First-principles data

IGZO [No. 160], (0001)-plane biaxial strain: +1.5% by GGA-PBE → energy relative to the unstrained cell 3.996 meV/atom, mean in-plane stress, positive in tension 3.433 GPa
AlYIn₂Sc₂N₆ [No. 8] by GGA-PBE → volume 14.9 Å³ per atom
cubic PbKCl₃ by GGA-PBEsol (remark: doubtful) → calculated smallest direct gap 1.832 eV
KSn2 [Fd-3m] by PBE+D3(BJ) (remark: doubtful) → density of states within about 0.2 eV of the Fermi level 0.916 states/eV per atom
Si₆CGe₅ [No. 156], +1.6% equibiaxial strain in (0001), other strain components zero by GGA-PBE → mean distance to the nearest neighbour 2.319 Å, shortest distance from Si to its first shell of neighbours 1.909 Å, longest distance from Si to its first shell of neighbours 2.438 Å
PZT 50/50 [No. 127] by GGA-PBEsol → density 8.322 g/cm³, mean distance to the nearest neighbour 2.125 Å, lattice constant a 5.655 Å, lattice constant c 8.106 Å
ZrGe2SiO8 [Cmmm], +1.6% biaxial strain in the (001) plane by GGA-PBEsol → lowest optical phonon at the zone centre (negative if imaginary) 45.46 cm⁻¹, mean electronic relative permittivity 4.551, long-wavelength refractive index (mean over directions) 2.133
Ga₂NAs [No. 156] by GGA-PBEsol → volume 16.6 Å³ per atom
Ga₄As₃Sb [No. 8] by r²SCAN → formation energy -0.37 eV per atom
GeSiO₄ [No. 9], (001)-plane biaxial strain: +0.8% by GGA-PBE → energy relative to the unstrained cell 0.290 meV/atom, mean in-plane stress, positive in tension 0.571 GPa
cubic lithium antimonide, (111)-plane biaxial strain: +1.2% by GGA-PBE → static dielectric constant 24.6
matlockite (PbFCl) by SCAN → volume 20.2 Å³ per atom; vs experiment: volume = 20.31 Å³/atom (diffraction)
Ge₂GaSb₃Te₄Se₄ [No. 8] by GGA-PBEsol → mean distance from the Ga site to its 6 nearest neighbours 2.907 Å
Ba3Ru2O7 [I4/mmm] by SevenNet-0 (machine-learned potential) → bulk modulus 98 GPa
CrTaO4 [I41md] by PBE+U → largest spin moment on one atom 2.818 μB
RhPtCoFe [No. 47] by BLYP → density of states within about 0.2 eV of the Fermi level 1.171 states/eV per atom, mean Fermi velocity 2.965 10⁵ m/s, spin polarisation near the Fermi level -1.92 %, largest spin moment on one atom 2.802 μB
CsCl-type LiPd by LDA → volume 12.1 Å³ per atom; vs experiment: volume = 13.31 Å³/atom (diffraction)
Al₂In₂P₃Sb [No. 6] by LDA → elastic Debye temperature 322.8 K
Ga₃InSe₄ [No. 156] by PBEsol+D3 → formation energy -0.54 eV per atom
CuAg₂Co [No. 160], [0001] axis strained uniaxially by -3% by GGA-PBE → density of states within about 0.2 eV of the Fermi level 0.730 states/eV per atom, mean Fermi velocity 4.023 10⁵ m/s, spin polarisation near the Fermi level -59.17 %, largest spin moment on one atom 1.729 μB, energy relative to the unstrained cell 6.643 meV/atom, uniaxial stress, positive in tension -4.755 GPa
ScGa3Al2N6 [P3m1] by PET-OMAD-S (machine-learned potential) → bulk modulus 177 GPa
Rb₄Br₃Cl [No. 221] by MS2 → hole mass (harmonic mean over directions) 1.721 m_e
SnSiGe₂O₈ [No. 2], (001)-plane biaxial strain: +1% by BLYP → electron effective mass 0.21 electron masses
BAl₃P₂As₂ [No. 25] by GGA-PBEsol (remark: doubtful) → electron effective mass 0.36 electron masses